DFT results

- In2GeSiO7 in Cm, No. 8: r²SCAN lattice parameter a 6.657 angstrom, lattice parameter b 8.745 angstrom, lattice constant c 4.838 angstrom, crystal density 5.341 g cm⁻³, mean NN distance 1.757 angstrom, average distance between Ge and its 4 nearest neighbours 1.746 angstrom
- Ge2SbAsTe5 in P3m1: rev-vdW-DF2 lattice parameter a 4.208 angstrom, lattice constant c 16.90 angstrom
- CaCH2O3Cl in C2/m: GGA-PBEsol lattice parameter a 9.774 angstrom, lattice parameter b 7.256 angstrom, lattice constant c 6.921 angstrom; vs experiment: b = 7.38 Å (single crystal, 297 K, single-crystal X-ray diffraction, on the paper's own axes)
- Pt (platinum), substitutional Pd, 1 in 27: r²SCAN lattice parameter a 3.942 angstrom, average distance from the dopant site to its 12 nearest neighbors 2.782 angstrom, volumetric strain based on volume per atom -0.115 %
- alpha-MgPd3, Cd substitutional on Pd (site 1 of 3), 16.7% Cd: r²SCAN lattice parameter a 4.235 angstrom, lattice constant c 14.10 angstrom, average distance from the dopant site to its 12 nearest neighbors 2.838 angstrom
- WVS2Te2 in P3m1, No. 156, Br substitutional on Te (next to 3 V), 1 in 8: PBE+D3(BJ) lattice parameter a 3.314 angstrom, lattice constant c 12.56 angstrom, average distance from the dopant site to its 3 nearest neighbors 2.558 angstrom, volumetric strain based on volume per atom -0.984 %
- ScMg2 in I4_1/amd, No. 141, In substitutional on Mg (next to 7 Mg and 7 Sc), 6.25% In: GGA-PBE lattice parameter a 4.822 angstrom, lattice constant c 23.64 angstrom, average distance from the dopant site to its 14 nearest neighbors 3.326 angstrom, volumetric strain based on volume per atom -0.407 %
- β-Li3PO4 in Pmn21, As substituting for P, 1 in 4: GGA-PBE lattice parameter a 6.196 angstrom, lattice parameter b 5.318 angstrom, lattice constant c 4.931 angstrom, average distance from the dopant site to its 4 nearest neighbors 1.722 angstrom, volumetric strain based on volume per atom 2.282 %
- MgCdZn2O4 in Cm, No. 8, Cu substitutional on Zn (site 2 of 2), 1 in 8: GGA-PBE lattice parameter a 12.19 angstrom, lattice parameter b 3.388 angstrom, lattice constant c 5.835 angstrom, average distance from the dopant site to its 4 nearest neighbors 2.032 angstrom, volumetric strain based on volume per atom -0.334 %
- herzenbergite (tin monosulfide), In substitutional on Sn, 12.5% In: rev-vdW-DF2 lattice parameter a 11.43 angstrom, lattice parameter b 4.007 angstrom, lattice constant c 4.248 angstrom, average distance from the dopant site to its 3 nearest neighbors 2.717 angstrom, volumetric strain based on volume per atom -1.317 %
- BiSb3S3Te3 in Cm, No. 8: PBE+D3(BJ) lattice parameter a 7.115 angstrom, lattice parameter b 4.103 angstrom, lattice constant c 19.22 angstrom, crystal density 6.283 g cm⁻³, mean NN distance 2.869 angstrom, average distance between S and its 3 nearest neighbours 2.777 angstrom
- Ta6CN2 in P-31m, No. 162, O substitutional on N, 1 in 6: GGA-PBE lattice parameter a 5.346 angstrom, lattice constant c 4.958 angstrom, average distance from the dopant site to its 6 nearest neighbors 2.207 angstrom, volumetric strain based on volume per atom 0.216 %
- GeSi5N8 in Pm, No. 6, O substitutional on N (site 3 of 8), 1 in 16: GGA-PBE lattice parameter a 7.845 angstrom, lattice parameter b 2.950 angstrom, lattice constant c 7.796 angstrom, average distance from the dopant site to its 3 nearest neighbors 1.881 angstrom, volumetric strain based on volume per atom 2.027 %
- Nb2TiC3 in C2/m, No. 12: GGA-PBE lattice parameter a 5.431 angstrom, lattice parameter b 9.414 angstrom, lattice constant c 3.138 angstrom
- altaite (lead telluride), I substitutional on Te, 1 in 16: r²SCAN lattice parameter a 6.557 angstrom, average distance from the dopant site to its 6 nearest neighbors 3.408 angstrom, volumetric strain based on volume per atom 1.029 %
- TiGeO4 in Cmmm, No. 65, In substitutional on Ge, 1 in 4: r²SCAN lattice parameter a 6.505 angstrom, lattice parameter b 6.460 angstrom, lattice constant c 2.966 angstrom, average distance from the dopant site to its 6 nearest neighbors 2.114 angstrom, volumetric strain based on volume per atom 4.635 %
- Ga8Te3Se3S2 in Pm, No. 6: r2SCAN+D3(BJ) lattice parameter a 6.627 angstrom, lattice parameter b 3.842 angstrom, lattice constant c 16.29 angstrom, crystal density 4.971 g cm⁻³, mean NN distance 2.450 angstrom, β (conventional cell) 90.73 °
- YSc3InN5 in I4mm, No. 107, Ba substitutional on Y, 1 in 5: GGA-PBEsol lattice parameter a 3.253 angstrom, lattice constant c 23.56 angstrom, average distance from the dopant site to its 6 nearest neighbors 2.546 angstrom, volumetric strain based on volume per atom 2.715 %
- Ge7Si3 in Cm, No. 8: GGA-PBE lattice parameter a 6.946 angstrom, lattice parameter b 4.010 angstrom, lattice constant c 16.53 angstrom
- SrSi2 (strontium disilicide) in P4_332, No. 212, Ge substitutional on Si, 1 in 16: GGA-PBEsol lattice parameter a 6.502 angstrom, average distance from the dopant site to its 3 nearest neighbors 2.444 angstrom, volumetric strain based on volume per atom 0.608 %
- MnFe2Pt2Ni7 in Pmm2, No. 25, Cu substitutional on Fe (next to 12 Ni), 25% Cu: GGA-PBE lattice parameter a 3.645 angstrom, lattice parameter b 3.681 angstrom, lattice constant c 10.84 angstrom, average distance from the dopant site to its 12 nearest neighbors 2.536 angstrom, volumetric strain based on volume per atom -0.141 %
- TiMoS3Te in P3m1: PBE+D3(BJ) lattice parameter a 3.316 angstrom, lattice constant c 12.08 angstrom
- Li3PS2Se2 in C2, No. 5: GGA-PBEsol lattice parameter a 11.49 angstrom, lattice parameter b 5.727 angstrom, lattice constant c 5.747 angstrom
- HfTiCSi in Pm, In substituting for Si (6-fold site), 1 in 8: GGA-PBEsol lattice parameter a 4.825 angstrom, lattice parameter b 3.180 angstrom, lattice constant c 7.477 angstrom, average distance from the dopant site to its 6 nearest neighbors 2.704 angstrom, volumetric strain based on volume per atom 2.058 %